B2C2LiSc (P-6m2, No. 187)
functional: DFT (r2SCAN)
volume: 8.4 Å³/atom

Al9Os3Pa2 (Cmcm, No. 63)
functional: DFT (r2SCAN)
energy of formation: -0.58 eV/atom

Ca2H6Ru (Fm-3m, No. 225)
functional: hybrid DFT (HSE06)
calculated band gap: 3.91 eV

Bi2Se3 (Imm2, No. 44)
functional: rev-vdW-DF2
volume: 30.5 Å³/atom
observed: Bi2Se3 (R-3m): volume = 28.38 Å³/atom (diffraction)

BiCsF6 (R-3, No. 148)
functional: DFT (r2SCAN)
volume: 18.7 Å³/atom
observed: volume = 18.78 Å³/atom (diffraction)

Bi2Se6Sn3 (C2/m, No. 12)
functional: r²SCAN+rVV10
energy of formation: -0.42 eV/atom

Cs4F12Ga2KLi (R-3m, No. 166)
functional: DFT (r2SCAN)
electronic permittivity: 2.20
lowest optical vibration at Γ: 49 cm⁻¹
highest vibration at Γ, with the longitudinal shift: 567 cm⁻¹
mean frequency of the polar vibrations: 88 cm⁻¹

La3Sb5Ti (P6_3/mcm, No. 193)
functional: r²SCAN+rVV10
net moment: 0.00 μB/atom